Simulation summary

| crystal | space group | method | remark | result | experiment |
|---|---|---|---|---|---|
| Au1 Nb1 Ta1 | P4/nmm | SG4 | - | average DOS within approximately ±0.2 eV of the Fermi level 0.704 states/eV per atom | - |
| Ni4 W1 | I4/m | HSE06 | - | average DOS within approximately ±0.2 eV of the Fermi level 0.515 states/eV per atom | - |
| ordered SrZn0.5Cd1.5AlSi | C2 | SG4 | - | average DOS within approximately ±0.2 eV of the Fermi level 0.244 states/eV per atom | - |
| ScFeO3 | Amm2 | BLYP | not the ground state | average DOS within approximately ±0.2 eV of the Fermi level 0.337 states/eV per atom; spin polarisation in the vicinity of the Fermi level -40.02 %; largest single-site spin moment (m_max) 3.760 Bohr magnetons | ScFeO3 (R3c): ordered moment = 3.71 μB (for Fe, 5 K, neutron powder diffraction) |